Calculated properties

Y2NiZn [#123] (constrained to the Y2AuZn lattice) was studied in rMS-RPBEl, where its DOS within ~0.2 eV of EF equals 0.664 states/eV per atom and its mean carrier speed at the Fermi energy equals 4.544 10⁵ m/s.
Within LAK, RbLiMgS2 [#119] is found to have an average volume per atom of 23.3 A^3/atom.
Within BLYP, K2Li2SSe [P4mm] is found to have an average volume per atom of 24.5 A^3/atom.
Experimentally, ZnIn2Se4 (I-4) has a volume of 26.60 Å³/atom (diffraction). defect stannite zinc indium selenide [#121] was studied in DFT (PBEsol), where its average volume per atom equals 26.6 A^3/atom.